Within r2SCAN, HfTaGaC (P-3m1, trigonal) (remark: without LO-TO splitting) is found to have a highest zone-center phonon of 640 cm-1.
Within PBEsol, Ga₄AlBN₆ (R3, rhombohedral) (uniaxial ε_[0001] = +2%, ε_⊥ = 0) is found to have an energy relative to the unstrained cell of 5.040 meV/atom and a uniaxial stress, positive in tension of 7.850 GPa.
Na2Mg2AsSb (P4mm) was studied in PBEsol, where its bulk modulus equals 32 GPa.
Within r2SCAN, NbCuZn₂ (P4/mmm, tetragonal) is found to have a lattice constant a of 2.810 Å, a lattice constant c of 7.168 Å, a density of 8.423 g/cm³ and a mean distance to the nearest neighbour of 2.603 Å.
Within GFN1-xTB (tight binding), B₄P₂AsSb (P-4m2, tetragonal) (uniaxial strain ∥ [001]: -3%) is found to have a volume of 13.1 Å³/atom.
MgVO₃ (Cmcm, orthorhombic) (+1.6% biaxial strain in (100), no Poisson relaxation) was studied in HISS, where its largest spin moment on one atom equals 0.788 μB, its energy relative to the unstrained cell equals 6.842 meV/atom and its mean in-plane stress, positive in tension equals 4.836 GPa.
In experiments on unstrained BeO (wurtzite, P63mc), the band gap is 10.6 eV. Within GLLB-SC, beta-beryllium oxide (uniaxial strain ∥ [110]: +1%) is found to have a computed band gap of 10.94 eV.
When WS2 (R3m) at ambient pressure is measured, the volume is 17.74 Å³/atom (diffraction). Within r2SCAN+D3(BJ), rhombohedral tungsten disulfide (under 6 GPa pressure) is found to have a volume of 16.5 Å³/atom.
Tl₃In₂Cl₂Br₃ (Cm, monoclinic) (biaxial ε_∥ = -1.2%, (001) plane) was studied in HSE06, where its longest distance from In to its first shell of neighbours equals 3.373 Å and its strain normal to the (001) plane equals 1.302 %.
Within MACE-MPA-0+D3(BJ) (machine-learned potential), InAlGa₂O₆ (Cm, monoclinic) is found to have a formation energy of -2.27 eV/atom.
Experimentally, SiSe2 (Ibam) has a volume of 28.25 Å³/atom (diffraction). Within PET-OMat-S+D3(BJ) (machine-learned potential), silicon diselenide (Ibam, orthorhombic) (remark: doubtful: it relaxed to a cell whose proportions differ from the given one's by over 8%) is found to have a volume of 27.1 Å³/atom.
Within optB88-vdW, La2N (P-3m1) is found to have a volume of 26.6 Å³/atom.
Within r2SCAN+D4, CdAt₂ (P4₂/nmc, tetragonal) is found to have a volume of 44.5 Å³/atom.
Cd₃Sb₂S₄Te₂ (R-3m, rhombohedral) (in the Ca₃Sb₂S₄Te₂ lattice) was studied in r2SCAN+rVV10, where its lowest optical phonon at the zone centre (negative if imaginary) equals 20.01 cm⁻¹.
Mg2Cd2Se2TeS (P1) was studied in LDA, where its volume equals 26.8 Å³/atom.
Ag2Ga2SeSTe2 (P1) was studied in PBEsol, where its bulk modulus equals 56 GPa.
WMoSe4 (Cm) was studied in PET-OMat-S+D3(BJ) (machine-learned potential), where its volume equals 19.8 Å³/atom.
Within r2SCAN+D3(BJ)-ATM, LaPdGeO (P4/nmm, tetragonal) is found to have a density of states within about 0.2 eV of the Fermi level of 0.268 states/eV per atom.
Within PBEsol, CsCl₂ (C2/m, monoclinic) is found to have a computed band gap of 2.53 eV.
RbBrF₂ (R-3m, rhombohedral) (biaxial ε_∥ = -2.25%, (0001) plane) was studied in r2SCAN (remark: without LO-TO splitting), where its highest zone-center phonon equals 458 cm-1.
In experiments on Bi2O3 (P-421c), the volume is 16.88 Å³/atom (diffraction). Bi2O3 (R-3c) was studied in MACE-MPA-0+D3(BJ) (machine-learned potential), where its volume equals 16.4 Å³/atom.
Within r2SCAN, Mg₂ZnO₃ (I4/mmm, tetragonal) is found to have a formation energy of -2.55 eV/atom.
Cs2CaS2 (Ibam) was studied in HSE12, where its computed band gap equals 3.75 eV.
Within DD-r2SCANH, Cd2HgZn2Se5 (R3m) is found to have a computed smallest direct gap of 1.274 eV.